First-principles data

- Bi2SbTe4 [Imma, no. 74]: r2SCAN energy of formation -0.14 eV/atom
- BaPbTa2O6 [P4/mmm, no. 123]: r2SCAN energy of formation -2.71 eV/atom
- Sc3Ag3VTe8 [R-3m, no. 166]: LDA net moment 0.11 μB/atom
- Pt8Li [I4/mmm, no. 139], fixed Pt8Cu cell: SOGGA density of states within about 0.2 eV of the Fermi level 1.006 states/eV per atom
- MgSn2Sb2 [Cmc21, no. 36]: r2SCAN-L (remark: doubtful: it includes the strain energy of another functional's geometry) energy of formation 0.00 eV/atom
- ordered Hf1.5Zr0.5InC [P-3m1, no. 164], ordered, space group P-3m1, 17% unlike pairs: PBEsol energy of formation -0.79 eV/atom
- BaLa2Fe [R-3m]: vdW-DF-cx volume 32.8 Å³/atom
- scheelite-type CaMoO4 [I41/a, no. 88], (100) plane strained biaxially by +1.6%: HSE06 computed band gap 5.03 eV; vs observed: unstrained CaMoO4 (I41/a): band gap = 4.76 eV (single crystal, optical absorption edge)
- KZnBi [P4/nmm, no. 129]: PBEsol density 5.794 g/cm³, mean distance to the nearest neighbour 3.069 Å, lattice constant a 4.720 Å, lattice constant c 8.065 Å, mean distance from the Zn site to its 4 nearest neighbours 2.853 Å
- Ni3Au2AgSn2 [Amm2, no. 38]: r2SCAN volume 16.0 Å³/atom
- ordered Cs0.5Rb0.25K0.25CdP [C2/m, no. 12], (010) plane strained biaxially by +2%: r2SCAN longest distance from Cd to its first shell of neighbours 2.591 Å, strain normal to the (010) plane -0.906 %
- Sc6Ru4FeCo [P4/mmm, no. 123], +1% uniaxial deformation along [100]: HSE06 (remark: doubtful: the cell isn't fully relaxed) net moment 0.26 μB/atom
- NbPd [P4/nmm, no. 129]: HISS elastic constant C13 161.9 GPa, elastic constant C33 288.8 GPa, elastic constant C44 111.8 GPa, Poisson's ratio (Hill average) 0.374
- Co3Cu2Al [C2/m, no. 12]: SevenNet-0 (machine-learned potential) (remark: without LO-TO splitting) top optical phonon 326 cm-1
- LaScP2 [R-3m, no. 166]: PBEsol lattice constant a 3.983 Å, lattice constant c 19.36 Å, density 4.602 g/cm³, mean distance to the nearest neighbour 2.758 Å
- SrLa2Pd9 [R-3m], at 4 GPa: r2SCAN lattice constant a 5.393 Å, lattice constant c 26.78 Å, density 9.773 g/cm³, mean distance to the nearest neighbour 2.785 Å, shortest distance from Sr to its first shell of neighbours 3.114 Å, longest distance from Sr to its first shell of neighbours 3.681 Å
- Hf4Zr2CoBi2 [Amm2, no. 38]: SCAN+rVV10 energy of formation -0.42 eV/atom
- Pd5AuSb [P4/mmm, no. 123]: SCAN volume 16.8 Å³/atom
- C10H4F2O2S [Pnma]: PBEsol+D3(BJ) (remark: doubtful: it includes the strain energy of another functional's geometry) energy of formation -0.27 eV/atom
- ordered Ba0.5Sr0.5Cl2 [P4/mmm, no. 123]: HSE06 bulk modulus 33 GPa
- cubic perovskite BaZrO3: GLLB-SC computed smallest direct gap 6.334 eV; vs observed: smallest direct gap = 4.89 eV (cubic perovskite, UV-visible transmittance)
- CuHgScTe3 [Cm, no. 8]: PBEsol (remark: doubtful) mean electronic relative permittivity 12.20, long-wavelength refractive index (mean over directions) 3.493
- Ni5GaP [P4/mmm, no. 123], (100) plane strained biaxially by -1.6%: r2SCAN+rVV10 volume 11.0 Å³/atom
- K4WO5 [I4, no. 79]: PBEsol+D3(BJ)-ATM mean electron mass 0.80 m_e